RhPd₄Zn₅ (P4/mmm)
functional: MACE-MPA-0 (machine-learned potential)
formation energy: -0.54 eV per atom

W2CoAg (Pmm2)
functional: revTPSS
DOS within ~0.2 eV of E_F: 0.827 states/eV per atom
mean magnitude of the group velocity on the Fermi surface: 3.236 10⁵ m/s

C₁₀H₁₂P₂O₄ (P1̄)
functional: r2SCAN+D4
electron band mass: 1.56 mₑ

Ta₂N (tantalum heminitride) (P3̄1m)
functional: HSE12
DOS within ~0.2 eV of E_F: 0.233 states/eV per atom

TaAl₆ (C2/m)
functional: HSE06
volume per atom: 16.5 Å3/atom

MgGeN2 (R-3m)
functional: TM
volume per atom: 9.4 Å3/atom

Pb3SnZnTe5 (R3m)
functional: r2SCAN
remark: doubtful: it includes the strain energy of another functional's geometry
formation energy: -0.37 eV per atom

Mg₆MnAs₂ (P6̄2m), +0.75% uniaxial strain along [0001]
functional: PBEsol
volume per atom: 19.7 Å3/atom

HfTiCSi (Pm), +3% biaxial strain in the (100) plane, other dimensions held
functional: r2SCAN
⟨d_NN⟩: 2.260 angstrom
shortest Ti–neighbor distance in the first coordination shell: 2.183 angstrom
distance from Ti to its farthest first-shell neighbor: 2.424 angstrom

Cd3HgSeS3 (Ima2)
functional: PBEsol
directionally averaged hole effective mass (harmonic mean): 0.131 mₑ
E − E(Amm2 ordering): 2.875 meV/atom

PdAu₅Cu₄ (Cmmm)
functional: LDA
remark: doubtful: it includes the strain energy of another functional's geometry
formation energy: -0.07 eV per atom

NbO-type molybdenum mononitride
functional: r2SCAN
bulk modulus K: 333 GPa
experiment: MoN (hexagonal delta, P63mc): bulk modulus = 335 GPa (powder, synchrotron XRD in diamond-anvil cell)